{"compound": "TaNbMo6", "space_group": "Amm2", "method": "PET-OMAD-S (machine-learned potential)", "remark": "without LO-TO splitting", "ω_max(Γ) [cm-1]": 257}
{"compound": "ordered MgPbS0.5Se1.5", "space_group": "#156", "system": "lattice fixed to that of Mg2Hg2SSe3", "method": "DFT-PBEsol", "remark": "without LO-TO splitting", "ω_max(Γ) [cm-1]": 399}
{"compound": "ordered Cd0.4Hg0.2Zn0.4S", "space_group": "#160", "method": "Stillinger-Weber (force field)", "remark": "without LO-TO splitting", "ω_max(Γ) [cm-1]": 446}
{"compound": "zirconium germanate (ZrGeO4)", "space_group": "#20", "method": "MACE-MPA-0 (machine-learned potential)", "remark": "without LO-TO splitting", "ω_max(Γ) [cm-1]": 945, "lab value": "ZrGeO4 (I41/a): highest zone-centre phonon 802 cm⁻¹ (powder, Raman spectroscopy)"}
{"compound": "AgAlS2", "space_group": "P-4m2", "method": "DFT (r2SCAN)", "remark": "without LO-TO splitting", "ω_max(Γ) [cm-1]": 469}
{"compound": "cubic strontium chloride", "system": "-0.8% uniaxial strain parallel to [110]", "method": "HSE06+D3", "remark": "without LO-TO splitting", "ω_max(Γ) [cm-1]": 183}
{"compound": "Mo2WRu3Ni6", "space_group": "C2/m", "system": "-1.2% biaxial strain in the (001) plane", "method": "DFT (r2SCAN)", "remark": "without LO-TO splitting", "ω_max(Γ) [cm-1]": 269}
{"compound": "Ba2SrWO6", "space_group": "Fm-3m", "method": "BEEF-vdW", "remark": "without LO-TO splitting", "ω_max(Γ) [cm-1]": 807}
{"compound": "ordered Ba0.5Sr0.5F", "space_group": "#166", "method": "HSE12s", "remark": "without LO-TO splitting", "ω_max(Γ) [cm-1]": 280}
{"compound": "CdSnZn2Te4", "space_group": "#82", "method": "r2SCAN+D3(BJ)-ATM", "remark": "without LO-TO splitting", "ω_max(Γ) [cm-1]": 177}
{"compound": "ScPt2Zn", "space_group": "I4/mmm", "system": "-0.75% uniaxial strain along [100]", "method": "MACE-MPA-0 (machine-learned potential)", "remark": "without LO-TO splitting", "ω_max(Γ) [cm-1]": 249}
{"compound": "c-boron nitride", "system": "under biaxial strain of +1% in the (111) plane", "method": "DFT-PBEsol", "remark": "without LO-TO splitting", "ω_max(Γ) [cm-1]": 1045, "lab value": "unstrained BN (zinc blende (cubic), F-43m): highest zone-centre phonon 1056 cm⁻¹ (Raman scattering)"}
{"compound": "TiPtSi", "space_group": "P-62m", "method": "DFT-PBEsol", "remark": "without LO-TO splitting", "ω_max(Γ) [cm-1]": 411}
{"compound": "KAu2P2", "space_group": "#139", "method": "DFT-PBEsol", "remark": "without LO-TO splitting", "ω_max(Γ) [cm-1]": 383}
{"compound": "YBiO2I2", "space_group": "#99", "system": "under biaxial strain of +1% in the (001) plane", "method": "MACE-MPA-0+D3(BJ) (machine-learned potential)", "remark": "without LO-TO splitting", "ω_max(Γ) [cm-1]": 464}
{"compound": "K2CuIrH6", "space_group": "#164", "system": "under biaxial strain of -0.5% in the (0001) plane", "method": "vdW-DF-cx", "remark": "without LO-TO splitting", "ω_max(Γ) [cm-1]": 1937}
{"compound": "W2Cr3Fe", "space_group": "#38", "method": "MACE-MPA-0 (machine-learned potential)", "remark": "without LO-TO splitting", "ω_max(Γ) [cm-1]": 269}
{"compound": "InBiO4", "space_group": "#65", "method": "vdW-DF3-opt1", "remark": "without LO-TO splitting", "ω_max(Γ) [cm-1]": 647}
{"compound": "CrB-type YGe", "space_group": "Cmcm", "system": "-3.6% uniaxial strain along [100], other dimensions held", "method": "hybrid DFT (HSE06)", "remark": "without LO-TO splitting", "ω_max(Γ) [cm-1]": 225}
{"compound": "ordered AlP0.5As0.5", "space_group": "#160", "method": "PET-MAD-S 1.6+D3(BJ) (machine-learned potential)", "remark": "without LO-TO splitting", "ω_max(Γ) [cm-1]": 421}
{"compound": "ordered MgSe0.5Te0.5", "space_group": "#166", "system": "+1% uniaxial strain parallel to [1-100]", "method": "PET-OMat-S (machine-learned potential)", "remark": "without LO-TO splitting", "ω_max(Γ) [cm-1]": 293}
{"compound": "SrAgSb", "space_group": "#187", "method": "DFT (LDA)", "remark": "without LO-TO splitting", "ω_max(Γ) [cm-1]": 189}
{"compound": "iron disilicide (FeSi2)", "space_group": "#225", "system": "under biaxial strain of +3.6% in the (001) plane", "method": "DFT (r2SCAN)", "remark": "without LO-TO splitting", "ω_max(Γ) [cm-1]": 351}
{"compound": "Te2Se", "space_group": "#186", "system": "under 3 GPa pressure", "method": "rVV10", "remark": "without LO-TO splitting", "ω_max(Γ) [cm-1]": 189}
{"compound": "Be4Se3O", "space_group": "#215", "method": "DFT (r2SCAN)", "remark": "without LO-TO splitting", "ω_max(Γ) [cm-1]": 657}
{"compound": "Nb3Ru2Mo4", "space_group": "#164", "method": "MACE-MPA-0 (machine-learned potential)", "remark": "without LO-TO splitting", "ω_max(Γ) [cm-1]": 214}
{"compound": "MgHg3SeTe3", "space_group": "R3m", "method": "PET-MAD-S 1.6 (machine-learned potential)", "remark": "without LO-TO splitting", "ω_max(Γ) [cm-1]": 268}
{"compound": "kesterite Ag2ZnSiSe4", "method": "DFT (LDA)", "remark": "without LO-TO splitting", "ω_max(Γ) [cm-1]": 390}
{"compound": "ordered Sn0.5Ge0.5Se0.5Te0.5", "space_group": "#11", "system": "+2% [010] uniaxial strain, lateral dimensions fixed", "method": "rVV10", "remark": "without LO-TO splitting", "ω_max(Γ) [cm-1]": 183}
{"compound": "CrMn2Ni", "space_group": "#123", "system": "+1.5% uniaxial strain parallel to [100]", "method": "DFT-PBEsol", "remark": "doubtful; without LO-TO splitting", "ω_max(Γ) [cm-1]": 294}
{"compound": "Re2MoS5Se", "space_group": "#8", "method": "PET-OMAD-S+D3(BJ) (machine-learned potential)", "remark": "without LO-TO splitting", "ω_max(Γ) [cm-1]": 425}
{"compound": "In2GaP3", "space_group": "I-4m2", "system": "at 1 GPa", "method": "DFT-PBEsol", "remark": "without LO-TO splitting", "ω_max(Γ) [cm-1]": 347}